DFT results

| Formula | Space group | System | Theory | Remark | Result | measured |
|---|---|---|---|---|---|---|
| Ba₃PbSn₂O₉ | P3̄m1 | - | DFT-PBEsol | - | elastic constant C33 242.8 GPa; elastic constant C44 88.70 GPa; ν_VRH 0.243; polycrystalline P-wave velocity 5.735 km s⁻¹; transverse sound velocity vt of the polycrystalline aggregate 3.341 km s⁻¹; Debye temperature from elastic wave velocities 452.1 K | - |
| Zr₃TaSi₄ | Pm | - | AM05 | doubtful: it includes the strain energy of another functional's geometry | E_f -0.91 eV per atom | - |
| VIr3 | Pmmn | - | DFT (LDA) | - | E_f -0.47 eV per atom | - |
| ScGa₂AlN₄ | P2/m | - | PET-OMAD-S (machine-learned potential) | - | G_VRH 126.4 GPa; Young's modulus E in the Hill approximation 317.1 GPa; ν_VRH 0.254; polycrystalline P-wave velocity 8.157 km s⁻¹; transverse sound velocity vt of the polycrystalline aggregate 4.682 km s⁻¹; Debye temperature from elastic wave velocities 727.9 K | - |
| HfAuAgZn | F4̄3m | on the lattice of HfAuCuZn | DFT-PBEsol | - | lowest optical-branch frequency at the BZ center (negative for an imaginary mode) 122.8 cm⁻¹ | - |
| Ti₄AlC₂Se | P6̄m2 | - | SevenNet-l3i5 (machine-learned potential) | - | V/N 13.9 Å^3/atom | - |
| MgPb3S3Se | R3m | - | DFT-HSE06 | - | calculated band-gap energy 0.73 eV | - |
| Zr₂Co₂NiIr | C2/m | - | DFT-HSE06 | - | electronic DOS in a window of about ±0.2 eV centered on the Fermi energy 0.794 states/eV per atom | - |
| Li₄Sr₃SnPbN₆ | Cm | - | DD-r²SCANH | - | calculated band-gap energy 2.46 eV | - |
| In₂Ga₂SbN₅ | R3m | - | GFN1-xTB (tight binding) | - | lowest optical-branch frequency at the BZ center (negative for an imaginary mode) -69.40 cm⁻¹ | - |
| Lu₂Ti₂O₇ | C2/m | - | DFT-PBEsol | - | E_f -3.37 eV per atom | - |
| BaGa₂B₂O₇ | R32 | - | RS-DDH | - | calculated band-gap energy 7.70 eV | - |
| TiNi₂ | Fd3̄m | -0.8% uniaxial strain along [001] | DFT-HSE06 | - | electronic DOS in a window of about ±0.2 eV centered on the Fermi energy 0.539 states/eV per atom; elastic strain energy 0.564 meV atom⁻¹; uniaxial stress σ (positive in tension) -1.870 GPa | - |
| CrB-type HfAl | Cmcm | - | DFT-PBEsol | - | E_f -0.41 eV per atom | formation enthalpy -79.79 kJ/mol (direct synthesis calorimetry) |
| TaNbGe | Fmmm | +1% uniaxial strain along [001] | r²SCAN+D3(BJ)+SOC | - | electronic DOS in a window of about ±0.2 eV centered on the Fermi energy 0.573 states/eV per atom; elastic strain energy 1.468 meV atom⁻¹; uniaxial stress σ (positive in tension) 2.717 GPa | - |
| Cu₆Zn₂N | P4/mmm | - | DFT-HSE06 | - | V/N 12.3 Å^3/atom | - |
| ZrZn₅ | P2/m | - | DFT-HSE06 | - | calculated band-gap energy 0.00 eV | - |
| CrMo₃Ru₂ | R3̄m | +1.2% biaxial strain in the (11-20) plane | DFT-HSE06 | - | electronic DOS in a window of about ±0.2 eV centered on the Fermi energy 0.532 states/eV per atom; elastic strain energy 6.125 meV atom⁻¹; half-trace of the in-plane stress tensor (compression negative) 5.535 GPa | - |
| LaCuAl₃ | Fmm2 | - | DFT-r2SCAN | - | V/N 19.6 Å^3/atom | - |
| Ta₂TiMoP₄ | Pmm2 | - | DFT-PBEsol | - | Debye temperature from elastic wave velocities 508.4 K | - |
| Cd₃Zn₂STe₄ | Cm | -3.6% biaxial strain in the (010) plane | HISS | - | calculated band-gap energy 2.08 eV | - |
| ScAuS2 | R3m | - | DFT-HSE06 | - | calculated band-gap energy 1.55 eV | - |
| Si₂SnGe | Cc | +1% uniaxial strain along [001] | DFT-r2SCAN | - | lowest optical-branch frequency at the BZ center (negative for an imaginary mode) 80.01 cm⁻¹ | - |
| K₂HgSiS₃Se | Cm | - | MACE-MPA-0 (machine-learned potential) | - | lowest optical-branch frequency at the BZ center (negative for an imaginary mode) 38.25 cm⁻¹ | - |